Calculated properties

According to PBEsol, ε-Ti2N has a phonon-induced electrical resistivity parallel to the basal plane at room temperature of 32.35 μΩ cm, a ρ_ph(300 K) along c of 12.39 μΩ cm, an electron-phonon mass enhancement parameter λ of 0.318 and an electron mean free path λ (300 K) of 6.355 nm.
At the r²SCAN level, Be (P6_3/mmc, no. 194) (pressure: 5 GPa) (remark: doubtful) shows a phonon-induced electrical resistivity parallel to the basal plane at room temperature of 2.530 μΩ cm. As measured, Be (P63/mmc) at ambient pressure has a resistivity of 3.21 μΩ cm (in the basal plane, 293 K, critical evaluation of published data).
At the PBEsol level, fcc La (under biaxial strain of +2% in the (001) plane) (remark: doubtful) shows a phonon-induced electrical resistivity parallel to the basal plane at room temperature of 95.02 μΩ cm, a ρ_ph(300 K) along c of 95.19 μΩ cm, an electron-phonon mass enhancement parameter λ of 3.066 and an electron mean free path λ (300 K) of 0.846 nm. Experimentally, unstrained La (fcc, Fm-3m) has a resistivity of 65 μΩ cm (273.15 K, ideal resistivity, impurity part subtracted). Experimentally, unstrained La (α, P63/mmc) has an electron–phonon coupling constant of 0.76.
At the r²SCAN level, hcp Mg (P6_3/mmc, no. 194) (pressure: 8 GPa) shows a phonon-induced electrical resistivity parallel to the basal plane at room temperature of 3.452 μΩ cm, a ρ_ph(300 K) along c of 3.016 μΩ cm, an electron-phonon mass enhancement parameter λ of 0.175 and an electron mean free path λ (300 K) of 34.58 nm. In experiments on Mg (P63/mmc) at ambient pressure, the resistivity is 3.85 μΩ cm (single crystal, along c, 298 K) and the electron–phonon coupling constant is 0.35. In experiments on Mg (hexagonal, P63/mmc) at ambient pressure, the resistivity is 4.5 μΩ cm (single crystal, in the basal plane, 298 K).
At the r²SCAN level, fcc Ag (biaxially strained by +1.5% in the (001) plane, cell otherwise fixed) shows a phonon-induced electrical resistivity parallel to the basal plane at room temperature of 2.051 μΩ cm, a ρ_ph(300 K) along c of 2.041 μΩ cm, an electron-phonon mass enhancement parameter λ of 0.159 and an electron mean free path λ (300 K) of 43.53 nm. In experiments on unstrained Ag (Fm-3m), the resistivity is 1.6 μΩ cm (bulk), the resistivity is 1.62 μΩ cm (300 K, conductivity) and the electron–phonon coupling constant is 0.13 (recommended thermodynamic lambda).
At the r²SCAN level, In (I4/mmm, no. 139) shows a phonon-induced electrical resistivity parallel to the basal plane at room temperature of 10.10 μΩ cm, a ρ_ph(300 K) along c of 10.72 μΩ cm, an electron-phonon mass enhancement parameter λ of 1.243 and an electron mean free path λ (300 K) of 7.258 nm. When it is measured, the resistivity is 8.33 μΩ cm (in the basal plane, 298 K), the resistivity is 8 μΩ cm (tetragonal, single crystal, along c, 298 K) and the electron–phonon coupling constant is 0.834 (fct, tunnelling spectroscopy).
At the PBEsol level, RuIr (P4/mmm, no. 123) shows a phonon-induced electrical resistivity parallel to the basal plane at room temperature of 5.962 μΩ cm, a ρ_ph(300 K) along c of 5.956 μΩ cm, an electron-phonon mass enhancement parameter λ of 0.494 and an electron mean free path λ (300 K) of 7.223 nm.
At the PBEsol level, Ti (Fm-3m) (+1.6% biaxial strain in the (111) plane, other dimensions held) shows a phonon-induced electrical resistivity parallel to the basal plane at room temperature of 39.56 μΩ cm, a ρ_ph(300 K) along c of 40.23 μΩ cm, an electron-phonon mass enhancement parameter λ of 1.206 and an electron mean free path λ (300 K) of 1.553 nm. As measured, unstrained Ti (P63/mmc) has a resistivity of 48 μΩ cm (single crystal, along c, 273 K) and an electron–phonon coupling constant of 0.38 (by McMillan's formula, from Tc and Debye temperature, mu* = 0.13). As measured, unstrained Ti (hcp (α), P63/mmc) has a resistivity of 46.9 μΩ cm (single crystal, in the basal plane, 300 K).